Calculated properties

| Crystal | Space group | Case | Theory | Remark | Result | measured |
|---|---|---|---|---|---|---|
| Rb2IrO2F4 | C2/m, No. 12 | S-for-O substitution (S_O), 1 in 8 | r2SCAN+rVV10 | - | cell spin magnetic moment 4 μB; maximum local spin moment 0.456 μB | - |
| SnC2N2S2 | P-1, No. 2 | - | DD-RSH-CAM | - | calculated largest gap near EF 3.851 eV; calculated energy gap between occupied and unoccupied states 3.851 eV | optical gap 3.37 eV (powder, diffuse reflectance) |
| V3CoNi2Si3 | P3m1 | - | PBEsol | without LO-TO splitting | highest phonon wavenumber at q = 0 (without LO–TO splitting) 377 cm-1 | - |
| Rb2SnBr2Cl4 | I4/mmm, No. 139 | - | PBEsol | - | cell volume per atom 30.3 Å³/atom | - |
| TaSi2 (tantalum disilicide) | P3212, No. 153 | W-for-Si substitution (W_Si), 1 in 18 | PBEsol | - | electronic density of states near the Fermi level (within about 0.4 eV) 0.343 states/eV per atom | - |
| hcp indium | - | - | r2SCAN | - | electronic density of states near the Fermi level (within about 0.4 eV) 0.443 states/eV per atom | - |
| BaCuAs (barium copper arsenide) | P63/mmc, No. 194 | neutral Cu self-interstitial (Cu_i), 24-atom cell, from the pure elements | PBEsol | - | E_form 1.95 eV | - |
| ordered GaTe0.5S0.5 | P63mc, No. 186 | two-dimensional (2D) nanosheet, 2 layers | rVV10 | - | cleavage energy Ecl 0.36 J/m² | - |
| SrCu3Ge2 (strontium copper germanide) | C2/m, No. 12 | (110)-oriented surface, 7.8 Å film | PBEsol | - | electron work function 3.47 eV | - |
| CrB-type NbB | Cmcm | Cl substituting for B, 1 in 14 | HSE06 | - | electronic density of states near the Fermi level (within about 0.4 eV) 0.286 states/eV per atom | - |
| PbCdSnTe3 (lead cadmium tin telluride) | Imm2, No. 44 | (010)-oriented surface, 9.4 Å film | PBEsol | - | surface energy σ 0.26 J/m² | - |
| TiRhCu4 intermetallic | F-43m, No. 216 | Sc-for-Ti substitution (Sc_Ti), 1 in 4 | r2SCAN | - | energy of substitution -0.53 eV | - |
| Mg14ZnSi (magnesium zinc silicide) | P-6m2, No. 187 | neutral vacant Mg site (Va_Mg) (next to 10 Mg, 1 Si and 1 Zn), 32-atom cell | r2SCAN | - | electronic density of states near the Fermi level (within about 0.4 eV) 0.374 states/eV per atom | - |
| HfZrCSb | P-3m1, No. 164 | neutral vacant Hf site (Va_Hf), 32-atom cell, from the pure elements | PBEsol | - | E_form 3.92 eV | - |
| MgHfZrAg intermetallic | P4mm, No. 99 | (110)-oriented surface, 8.9 Å film | r2SCAN | - | average distance from each atom to its closest neighbor 2.878 Å; separation of the film's two opposite outermost atomic planes 6.827 Å; shortest interatomic distance d_min 2.755 Å | - |
| NdCoGe2 (neodymium cobalt germanide) | Cmcm, No. 63 | - | r2SCAN | - | electronic density of states near the Fermi level (within about 0.2 eV) 0.786 states/eV per atom; spin polarisation of the electronic states near the Fermi level 29.05 %; maximum local spin moment 2.824 μB | - |